SnLiSc (F-43m, No. 216), neutral Sc on the Sn site, 24-site supercell, all Δμ = 0 relative to the elemental phases; GGA-PBEsol (remark: doubtful: it includes the strain energy of another functional's geometry); formation energy 4.09 eV
PbCaBa2O (P4/mmm, No. 123); SevenNet-l3i5 (machine-learned potential); formation energy -1.39 eV/atom
Cu6KRbS4 (Cm, No. 8); GGA-PBEsol; volume 17.6 Å³/atom
RhSn (P213), (001) surface, 7.6 Å film; PW91; density of states within about 0.2 eV of the Fermi level 0.600 states/eV per atom
Mo4S2Se5Te (P3m1, No. 156), N on the S site (site 1 of 2), 1 out of 6; r²SCAN+D3(BJ); substitution energy 1.98 eV
MoTaSe4 (P-6m2, No. 187), neutral Mo vacancy defect, 24-site supercell, all Δμ = 0 relative to the elemental phases; GGA-PBE (remark: doubtful: it includes the strain energy of another functional's geometry); formation energy 4.79 eV
Al2GaN3 (R3, No. 146), Sn on the Ga site (site 1 of 2), 1 out of 8; GGA-PBE; lattice constant a 5.499 Å; lattice constant c 15.44 Å; mean distance from the doped site to its 4 nearest neighbours 2.145 Å; change in volume per atom 2.029 %
Cu2Se3S (Pm, No. 6); GGA-PBE; volume 19.2 Å³/atom
Al4Ga3Tl (R-3m, No. 166); MACE-MPA-0 (machine-learned potential); elastic constant C44 8.30 GPa; highest zone-centre vibration of the computed cell 248.1 cm⁻¹; Poisson's ratio (Hill average) 0.409; longitudinal speed of sound in a polycrystal 3.254 km/s; transverse speed of sound in a polycrystal 1.277 km/s; elastic Debye temperature 161.2 K
CdZn3TeSe2S (Cm, No. 8); rSCAN (remark: doubtful: it includes the strain energy of another functional's geometry); energy of mixing from Zn4TeSe2S and Cd4TeSe2S in the P-42m structure 13.32 meV/atom
PtSnS4, sheet; HSE; electron affinity 4.55 eV
Si3C2Ge (Imm2), (100) surface, 4.7 Å film; GGA-PBEsol; mean distance to the nearest neighbour 1.954 Å; distance between the film's outermost nuclei 4.413 Å; shortest distance between two atoms 1.815 Å
(110)-oriented HfGeTe4 surface (Cmc21, No. 36), thickness t = 7.7 Å; PET-MAD-S 1.6 (machine-learned potential); surface energy 0.60 J/m2
PbSnSeTe (R3m), (11-20) surface, 8.8 Å film; GGA-PBEsol; ionization potential 4.61 eV
C (Fd-3m), (111) surface, 4.1 Å film, hydrogen-capped; LAK; ionization potential 4.21 eV
half-Heusler SnCuMg, neutral B in an interstitial position, 24-site supercell, all Δμ = 0 relative to the elemental phases; GGA-PBE (remark: doubtful); formation energy 2.85 eV
(001)-oriented B1 lead telluride surface, thickness t = 16.1 Å; SCAN (remark: doubtful: it includes the strain energy of another functional's geometry); surface energy 0.22 J/m2
Al5Ti3 (Pmmm, No. 47), neutral Ti vacancy defect (next to 10 Al and 2 Ti), 32-atom host supercell, Al-rich regime; GGA-PBE (remark: doubtful: it includes the strain energy of another functional's geometry); formation energy 0.81 eV
(010)-oriented SnPd surface (Pnma, No. 62), thickness t = 8.0 Å; PET-MAD-S 1.6 (machine-learned potential); surface energy 1.11 J/m2
AlGaNAs (P3m1, No. 156); GGA-PBEsol; formation energy -0.38 eV/atom
Al2InGa3Sb6 (P31m), Si substituting for Ga, 1 in 9; GGA-PBEsol; lattice constant a 7.585 Å; lattice constant c 7.163 Å; mean distance from the doped site to its 4 nearest neighbours 2.634 Å; change in volume per atom 0.042 %
FeRbS2 (C2/c, No. 15); GGA-PBEsol; density of states within about 0.2 eV of the Fermi level 0.720 states/eV per atom; spin polarisation near the Fermi level -66.06 %; largest spin moment on one atom 0.694 μB [experiment: ordered moment 1.8 μB (powder, for Fe, neutron diffraction)]
(001)-oriented scheelite-type silver perrhenate surface, thickness t = 8.5 Å; GGA-PBEsol; electron affinity 5.18 eV
(110)-oriented Cd2SSe surface (P4/mmm, No. 123), thickness t = 8.3 Å; GGA-PBEsol; work function 5.12 eV
(110)-oriented PaYO4 surface (I41/amd, No. 141), thickness t = 3.8 Å; GGA-PBEsol; ionization potential 5.39 eV
In2ZnTe3Se (Cm, No. 8); GGA-PBEsol; hole mass (harmonic mean over directions) 0.169 m_e; energy of mixing from ZnIn2Se4 and ZnIn2Te4 in the I-42m structure 6.757 meV/atom
Ga2BP3 (Cc, No. 9), neutral P vacancy defect (site 1 of 3), supercell of 36 atoms; r²SCAN; computed widest gap near the Fermi level 0.711 eV; computed gap between filled and empty levels 0.000 eV
(11-20)-oriented wurtzite boron nitride surface, thickness t = 7.6 Å; GGA-PBE; computed band gap 3.98 eV [experiment: bulk BN (hexagonal (α-BN), P63/mmc): band gap 6.0 eV (approximate)]
AlScYN3 (C2/c, No. 15); GGA-PBEsol; hole mass (harmonic mean over directions) 0.415 m_e
magnesium orthosilicate (Mg2SiO4) (Fd-3m, No. 227); rigid-ion Morse (force field); shear modulus (Hill average) 98.74 GPa; Young's modulus (Hill average) 250.9 GPa; elastic constant C11 298.3 GPa; elastic constant C12 124.1 GPa; elastic constant C44 107.4 GPa; Poisson's ratio (Hill average) 0.271 [experiment: shear modulus 119 GPa (γ, ringwoodite, spinel, single crystal, 298 K), C11 327 GPa (single crystal, Brillouin scattering), C12 114 GPa (ringwoodite (γ), single crystal, Brillouin scattering), C44 126 GPa (γ, spinel type (ringwoodite)); Mg2SiO4 (orthorhombic, Pnma): Young's modulus 201 GPa (polycrystal, 293 K, isotropic average from single-crystal data), Poisson's ratio 0.239 (polycrystal, 293 K, isotropic average from single-crystal data)]
Ta6CN2 (P312, No. 149), neutral Ta vacancy defect, supercell of 27 atoms; GGA-PBEsol; density of states within about 0.4 eV of the Fermi level 0.376 states/eV per atom
calcium sulfate (CaSO4) (F-43m, No. 216), (110) face, thickness t = 9.0 Å; GGA-PBEsol; electron affinity 2.46 eV